Simulation summary

TPSSh gives InGeCrF6 (P3) a computed energy gap of 2.97 eV.
GW (G₀W₀@r2SCAN) gives cubic AlN (F-43m, No. 216) (under +1.12% shear between [110] and [001]) a computed lowest direct band-gap energy E_dir of 6.138 eV. As measured, AlN (F-43m) has a smallest direct gap of 5.93 eV (film, spectroscopic ellipsometry).
DFT-r2SCAN gives Mn2Ga2S5 (P-3m1, No. 164) (remark: not the ground state) a total magnetic moment per atom of 1.11 μB per atom.
DFT-r2SCAN predicts that Al3Ga2PAs4 (Imm2, No. 44) (at 0.5 GPa) has a lowest optical phonon frequency at Γ (imaginary shown as negative) of 70.97 cm⁻¹.
DFT-HSE06 gives BeCdZn2Se4 (R3m, No. 160) (lattice parameters set to BeCdZn2S4 values) a computed energy gap of 2.52 eV.
optB86b-vdW predicts that LaCu2Si3 (P6/mmm, No. 191) has a ΔEf of -0.31 eV per atom.
r2SCAN+SOC gives PbSi2CGe2 (Cm, No. 8) a computed energy gap of 0.00 eV.
DFT (LDA) gives Ti4RuAg (P4/mmm) a V/N of 15.3 Å³/atom.
r2SCAN+SOC gives Pb2Zn3S3Te2 (R3m, No. 160) (remark: doubtful: it includes the strain energy of another functional's geometry) a ΔEf of -0.52 eV per atom.
DFT-PBEsol predicts that MgCu2SnTe4 (I-4, No. 82) has a lowest optical phonon frequency at Γ (imaginary shown as negative) of 48.10 cm⁻¹, an average lattice thermal conductivity at 300 K of 5.712 W/(m K), a κ_lat ⊥ c at 300 K of 5.779 W/(m K), a κL along the c axis at 300 K of 5.577 W/(m K) and a mean κ_lat of the monoisotopic crystal at T = 300 K of 5.811 W/(m K).
rVV10 predicts that LuInSe2 (R3m, No. 160) has a conduction-band effective mass of 0.41 m₀.
PET-OMAD-S (machine-learned potential) gives Al3GaP2As2 (Pmm2, No. 25) a compression modulus of 74 GPa.
r2SCAN+D3(BJ) gives Hf2Au3Zn (P4mm) a V/N of 17.7 Å³/atom.
PBEsol on HSE06 bands + SOC predicts that ScGaAl2N4 (Pmm2, No. 25) (under biaxial strain of +1.5% in the (001) plane) has a μn (directional avg., T = 300 K) of 381.0 cm²/Vs, an average electron mobility μe parallel to the strain plane at 300 K of 381.0 cm²/Vs, an out-of-plane electron mobility at 300 K under in-plane strain of 381.2 cm²/Vs, an orientation-averaged mobility of holes at 300 K of 14.12 cm²/Vs, a μh (strain-plane average, 300 K) of 16.83 cm²/Vs and a hole mobility μh normal to the plane of strain at 300 K of 8.694 cm²/Vs.
PET-OMat-S (machine-learned potential) gives MgPb2SnSe4 (C2/m, No. 12) (remark: without LO-TO splitting) an ω_max(Γ) of 184 cm⁻¹.
N12 predicts that GaAl2N2Sb (P2_1, No. 4) has a V/N of 14.4 Å³/atom.